{"compound": "tetragonal SiSe2 (silicon diselenide)", "space_group": "I-42d", "method": "PBEsol+D3(BJ)", "remark": "doubtful: it relaxed to a cell whose proportions differ from the given one's by over 8%", "volume [Å³/atom]": 24, "expt.": "SiSe2 (Ibam): volume 28.25 Å³/atom (diffraction)"}
{"compound": "Sn3SiO8", "space_group": "C2/m", "method": "GGA-PBEsol", "volume [Å³/atom]": 11}
{"compound": "trigonal N3Sc2Y", "space_group": "P-3m1", "method": "GGA-PBEsol", "volume [Å³/atom]": 12}
{"compound": "rhombohedral C2TiV", "space_group": "R-3m", "method": "PET-OMat-S (machine-learned potential)", "volume [Å³/atom]": 10}
{"compound": "ScGaN2", "space_group": "P3m1", "method": "GGA-PBE", "volume [Å³/atom]": 13}
{"compound": "monoclinic HfS4Sn", "space_group": "P2/m", "method": "r²SCAN+D3(BJ)", "volume [Å³/atom]": 23}
{"compound": "rhombohedral PbTiO3 (lead titanate)", "space_group": "R3m", "method": "MACE-MPA-0 (machine-learned potential)", "volume [Å³/atom]": 13, "expt.": "PbTiO3 (P4mm): volume 12.67 Å³/atom (158 K, diffraction)"}
{"compound": "hexagonal close-packed lead", "method": "LDA", "volume [Å³/atom]": 29, "expt.": "volume 29.31 Å³/atom (diffraction)"}
{"compound": "orthorhombic ordered MgCrPBr0.5Cl0.5", "space_group": "Cmm2", "method": "GGA-PBEsol", "volume [Å³/atom]": 23}
{"compound": "cubic Ba2O6SnTi", "space_group": "Fm-3m", "method": "PBE+U", "volume [Å³/atom]": 14}
{"compound": "trigonal N3Nb2", "space_group": "P-3m1", "method": "PET-MAD-S 1.6 (machine-learned potential)", "volume [Å³/atom]": 10}
{"compound": "Sn3GeSi2N8", "space_group": "Pm", "method": "PET-OMat-S (machine-learned potential)", "volume [Å³/atom]": 14}
{"compound": "CaMgCr4O8", "space_group": "F-43m", "method": "MACE-MPA-0 (machine-learned potential)", "remark": "not the ground state", "volume [Å³/atom]": 12}
{"compound": "orthorhombic Ge2NiTi", "space_group": "Pmn21", "method": "GGA-PBEsol", "volume [Å³/atom]": 14}
{"compound": "HfNi4AsP", "space_group": "Cmmm", "method": "r²SCAN", "volume [Å³/atom]": 12}
{"compound": "cubic Ba2NbO6Ti", "space_group": "Fm-3m", "method": "AM05", "volume [Å³/atom]": 13}